DFT results

DFT (r2SCAN) gives rock-salt cerium(III) nitride (under biaxial strain of +0.5% in the (111) plane) an atomic volume of 16 Å^3/atom. In experiments on unstrained CeN (Fm-3m), the volume is 15.73 Å³/atom (diffraction).